DFT results

Within PBE+D3(BJ), TaWS2Se2 in P-6m2 is found to have a lattice parameter a of 3.283 angstrom, a lattice parameter c of 12.41 angstrom, a crystallographic density Dx of 8.408 g/cm3, a mean nearest-neighbor separation of 2.502 angstrom, a shortest S–X distance (X in the first shell) of 2.436 angstrom and a maximum distance from S to its first-shell neighbors of 2.436 angstrom.
In3PAs2 in P63mc was studied in DFT (PBEsol), where its formation enthalpy equals -0.19 eV/atom.
Within PBE+D3, ordered AlP0.5Sb0.5 in P-4m2 (+1.2% strain applied along the [100] axis) is found to have a cell volume per atom of 24.9 Å³/atom.
Within MACE-MPA-0 (machine-learned potential), ZnTeO4 in Pnma is found to have a frequency of the lowest Γ-point optical mode (negative values denote imaginary frequencies) of -51.46 cm^-1.
Within MACE-MPA-0 (machine-learned potential), tritin tetranitride (Sn3N4) in I-43d is found to have an incompressibility of 111 GPa. When Sn3N4 (Fd-3m) is measured, the bulk modulus is 158 GPa (powder, high-pressure X-ray diffraction in argon).
Within PET-OMat-S (machine-learned potential), ZnO in F-43m (+3% biaxial strain in the (111) plane) is found to have an E_strained − E_unstrained of 15.80 meV/atom and an average of the two in-plane principal stresses (tension taken as positive) of 6.679 GPa.
V2NbMo2C5 in I4/mmm was studied in DFT (PBE), where its formation enthalpy equals -0.26 eV/atom.
Within DFT-LDA, AuCu3-type LuGa3 (remark: without LO-TO splitting) is found to have a maximum zone-center phonon frequency (no LO-TO splitting) of 195 cm^-1.